GGA-PBE predicts that L12 Fe3Ga (Pm-3m) (spins ferromagnetic) has a unit-cell parameter a of 3.669 angstrom, a mass per unit volume of 7.975 g cm⁻³ and an average nearest-neighbor distance of 2.595 angstrom. Measurements on Fe3Ga (Pm-3m) find a = 3.701 Å (diffraction).

GGA-PBE gives CsLiCrO4 (cesium lithium chromium oxide) (F-43m) (+3% biaxial strain parallel to (111)) a unit-cell parameter a of 8.341 angstrom, a mass per unit volume of 2.933 g cm⁻³, an average nearest-neighbor distance of 1.944 angstrom, a shortest center-to-vertex distance in the O coordination polyhedron of 1.647 angstrom, a longest O–neighbour distance in the first coordination sphere of 1.660 angstrom and a (111) out-of-plane strain of -1.971 %.

r2SCAN meta-GGA gives PbFCl-type SrFCl a unit-cell parameter a of 4.128 angstrom, a cell parameter along the c axis of 6.981 angstrom, a mass per unit volume of 3.967 g cm⁻³ and an average nearest-neighbor distance of 2.697 angstrom. Measurements on it find a = 4.126 Å (PbFCl type).

GGA-PBEsol gives A-type Lu2O3 (+1.5% biaxial strain parallel to (0001)) a unit-cell parameter a of 3.617 angstrom, a cell parameter along the c axis of 5.622 angstrom, a mass per unit volume of 10.38 g cm⁻³, an average nearest-neighbor distance of 2.236 angstrom, a shortest center-to-vertex distance in the Lu coordination polyhedron of 2.166 angstrom and a longest Lu–neighbour distance in the first coordination sphere of 2.515 angstrom. In the lab, unstrained Lu2O3 (Ia-3) shows a density of 9.42 g/cm³ (theoretical density).

GGA-PBE predicts that ordered Ta0.6Nb0.4C (C2/m) (-2.4% biaxial strain parallel to (001)) has a unit-cell parameter a of 10.27 angstrom, a unit-cell edge length b of 3.090 angstrom, a cell parameter along the c axis of 7.838 angstrom, a mass per unit volume of 12.06 g cm⁻³, an average nearest-neighbor distance of 2.195 angstrom and a shortest center-to-vertex distance in the C coordination polyhedron of 2.191 angstrom.

GGA-PBE gives Ge2Sb2Se2Te3 (Cm) (+4.5% biaxial strain parallel to (001)) a unit-cell parameter a of 14.03 angstrom, a unit-cell edge length b of 6.334 angstrom, a cell parameter along the c axis of 9.408 angstrom, a mass per unit volume of 5.122 g cm⁻³, an average nearest-neighbor distance of 2.702 angstrom and a shortest center-to-vertex distance in the Ge coordination polyhedron of 2.563 angstrom.

DFT-LDA predicts that NaYF4 (sodium yttrium fluoride) (R-3m) (under 2.5 GPa) has a unit-cell parameter a of 3.806 angstrom, a cell parameter along the c axis of 17.80 angstrom, a mass per unit volume of 4.191 g cm⁻³, an average nearest-neighbor distance of 2.202 angstrom, a shortest center-to-vertex distance in the F coordination polyhedron of 2.107 angstrom and a longest F–neighbour distance in the first coordination sphere of 2.694 angstrom. Measurements on NaYF4 (β, fluorite structure, Fm-3m) at ambient pressure find a density of 3.87 g/cm³ (298 K).

r2SCAN meta-GGA gives intermetallic Ru3Rh (Pmm2) a unit-cell parameter a of 2.706 angstrom, a unit-cell edge length b of 4.281 angstrom, a cell parameter along the c axis of 4.691 angstrom, a mass per unit volume of 12.41 g cm⁻³ and an average nearest-neighbor distance of 2.647 angstrom.

r2SCAN meta-GGA predicts that ZnNa2SiO4 (Pc) has a unit-cell parameter a of 5.229 angstrom, a unit-cell edge length b of 5.445 angstrom, a cell parameter along the c axis of 8.726 angstrom, a mass per unit volume of 3.390 g cm⁻³, an average nearest-neighbor distance of 1.834 angstrom and a ∠(a, c) of the conventional cell of 126.7 deg. In the lab, it shows a = 5.24 Å (diffraction, on the paper's own axes) and a density of 3.4 g/cm³ (single crystal).

GGA-PBE predicts that Eu3CeO4 (europium cerium oxide) (Amm2) (under 15 GPa) has a unit-cell parameter a of 3.698 angstrom, a unit-cell edge length b of 7.379 angstrom, a cell parameter along the c axis of 10.44 angstrom, a mass per unit volume of 7.698 g cm⁻³, an average nearest-neighbor distance of 2.235 angstrom and a ⟨d⟩ from the Eu site to its 4 NNs of 2.273 angstrom.

GGA-PBEsol gives Si2CGe (Pmn2_1) (+0.75% biaxial strain parallel to (001)) a unit-cell parameter a of 3.323 angstrom, a unit-cell edge length b of 6.447 angstrom, a cell parameter along the c axis of 5.562 angstrom, a mass per unit volume of 3.924 g cm⁻³, an average nearest-neighbor distance of 2.034 angstrom and a shortest center-to-vertex distance in the C coordination polyhedron of 1.928 angstrom.

GGA-PBE predicts that α-Ca has a unit-cell parameter a of 5.525 angstrom, a mass per unit volume of 1.578 g cm⁻³, an average nearest-neighbor distance of 3.907 angstrom, a shortest center-to-vertex distance in the Ca coordination polyhedron of 3.907 angstrom and a longest Ca–neighbour distance in the first coordination sphere of 3.907 angstrom. When Ca (Fm-3m) is measured, a = 5.56 Å (α, fcc, 298 K) and the density is 1.55 g/cm³ (fc cubic, 293 K).